Calculated properties

| crystal | space group | functional | remark | net moment [μB per atom] | measured |
|---|---|---|---|---|---|
| TlCs₅Te₂S | Pm | optB86b-vdW | - | 0.00 | - |
| Co3Sn2S2 | R-3m | r2SCAN | - | 0.14 | saturation moment per atom 0.1412 μB (single crystal, 50 K, saturation magnetisation from M-H loop) |
| AlK₂F₅ | P4/mmm | PBE | - | 0.00 | - |
| LiBN₂H₆ | C2 | HSE06 | - | 0.00 | - |
| Rh₂RuLaGe₂ | Cmmm | r2SCAN | - | 0.00 | - |
| VMn₂F₆ | R3 | r2SCAN+U | - | 0.78 | - |
| Ni₂La₃B₂N₃ | I4/mmm | r2SCAN | - | 0.00 | - |
| Co₄CaO₅ | C2/m | r2SCAN+U | - | 0.00 | - |
| antiperovskite AlY₃C | - | r2SCAN+rVV10 | - | 0.00 | - |
| ScB | R-3m | PBE | - | 0.00 | - |
| CdCO₃ | R32 | r2SCAN | - | 0.00 | - |
| CrZn2 | P6/mmm | PBE | - | 0.00 | - |
| cristobalite-type GeO₂ | P4₁2₁2 | r2SCAN | - | 0.00 | - |
| Cu₂GeO₄ | P2/m | r2SCAN | - | 0.00 | - |
| AlLaSrO₄ | I4mm | r2SCAN | - | 0.00 | - |
| Fe₃LiO₆ | R3 | r2SCAN | - | 0.30 | - |
| LaPb₂F₇ | R-3m | r2SCAN+rVV10 | - | 0.00 | - |
| FeCl3 | Immm | r2SCAN+U+rVV10 | - | 0.00 | - |
| CrFe₃Sr₄O₈ | P4/mmm | r2SCAN | - | 0.00 | - |
| TcRb₂OF₄ | P4/mmm | r2SCAN | - | 0.00 | - |
| Co₅EuP₃ | Cmcm | PBE | - | 0.00 | - |
| Co₂La₂O₅ | Pmc2₁ | r2SCAN | - | 0.00 | - |
| Co₃BaO₆ | P6₃/m | r2SCAN | the magnetic order is undecided | 0.00 | - |
| Mo₆K₃Te₆F | P-6m2 | r2SCAN+rVV10 | - | 0.00 | - |